Simulation summary

Task: estimate the r2SCAN meta-GGA result for olivine-type Cd2GeO4 (space group Pnma).
Answer: volume 13.8 Å³/atom
Measurements on it find a volume of 13.54 Å³/atom (diffraction).

Q: What does rev-vdW-DF2 give for CdIn2I8 (space group No. 147)?
A: The volume is 45.6 Å³/atom.

Q: What does r2SCAN+rVV10 give for LaIrAs (space group No. 198)?
A: The volume is 22.5 Å³/atom.

Q: What does r2SCAN meta-GGA give for Pb2OIF (space group No. 67)?
A: The volume is 24.1 Å³/atom.

Task: estimate the r2SCAN+rVV10 result for ordered K0.525Na0.475Cl (space group No. 44).
Answer: volume 26.4 Å³/atom

Q: What does GGA-PBE give for MgSnTeO6 (space group No. 149)?
A: The volume is 11.5 Å³/atom.

Q: What does r2SCAN meta-GGA give for Ti2Co3Si (space group No. 166)?
A: The volume is 12.1 Å³/atom.

Q: What does HSE06+D3 give for InAlSe3 (space group No. 36)?
A: The volume is 24.5 Å³/atom.

Q: What does r2SCAN+rVV10 give for K2Sn2Si2O7 (space group No. 164)?
A: The volume is 15.3 Å³/atom.

Task: estimate the GGA-PBEsol result for Y2RhH2 (space group No. 139).
Answer: volume 14.6 Å³/atom

Task: estimate the r2SCAN+rVV10 result for ZnGa (space group No. 166).
Answer: volume 15.8 Å³/atom

Q: What does HSE06 hybrid DFT give for Sr2NbO3N (space group Immm)?
A: The volume is 14.6 Å³/atom.

Task: estimate the r2SCAN meta-GGA result for NaCu2P (space group No. 129).
Answer: volume 18.1 Å³/atom

Task: estimate the GGA-PBEsol result for ScCoAl4Si (space group No. 123).
Answer: volume 15.3 Å³/atom

Q: What does optB86b-vdW give for WO2I2 (space group No. 139)?
A: The volume is 24.6 Å³/atom.

Task: estimate the r2SCAN+rVV10 result for Zn4B6O13 (space group No. 217).
Answer: volume 9.0 Å³/atom
When Zn4B6O13 (I-43m) is measured, the volume is 9.07 Å³/atom (160 K, diffraction).

Task: estimate the r2SCAN+U result for NaLi2CoF6 (space group No. 1).
Answer: volume 10.6 Å³/atom

Q: What does GGA-PBEsol give for NaInSnTe4 (space group I-4)?
A: The volume is 37.8 Å³/atom.

Task: estimate the r2SCAN+rVV10 result for BiSbO3 (space group C2).
Answer: volume 16.6 Å³/atom

Task: estimate the r2SCAN+rVV10 result for KSeS (space group No. 122).
Answer: volume 29.3 Å³/atom

Task: estimate the r2SCAN+rVV10 result for Ca4BiTe2I (space group No. 65).
Answer: volume 33.3 Å³/atom

Task: estimate the r2SCAN meta-GGA result for RbK3Nb3SbO12 (space group R3m).
Answer: volume 12.9 Å³/atom

Q: What does r2SCAN meta-GGA give for BiSnSbO6 (space group P312)?
A: The volume is 13.7 Å³/atom.

Task: estimate the r2SCAN meta-GGA result for YMn2PN (space group No. 63).
Answer: volume 13.9 Å³/atom

Q: What does r2SCAN meta-GGA give for Hf3IrAu2Al3 (space group No. 174)?
A: The volume is 17.8 Å³/atom.

Task: estimate the r2SCAN meta-GGA result for LiAgMgS2 (space group No. 156).
Answer: volume 17.5 Å³/atom

Q: What does r2SCAN+rVV10 give for NaLiBe2F6 (space group I-42d)?
A: The volume is 12.3 Å³/atom.

Task: estimate the r2SCAN+rVV10 result for Cd6As (space group P4/mmm).
Answer: volume 22.2 Å³/atom

Q: What does r2SCAN meta-GGA give for KLi2Hg3 (space group P6/mmm)?
A: The volume is 24.9 Å³/atom.

Task: estimate the r2SCAN meta-GGA result for LiBeBN2 (space group Pc).
Answer: volume 9.1 Å³/atom

Task: estimate the r2SCAN+rVV10 result for BeBrCl (space group No. 25).
Answer: volume 21.6 Å³/atom

Q: What does r2SCAN meta-GGA give for TaVC2 (space group R-3m)?
A: The volume is 10.1 Å³/atom.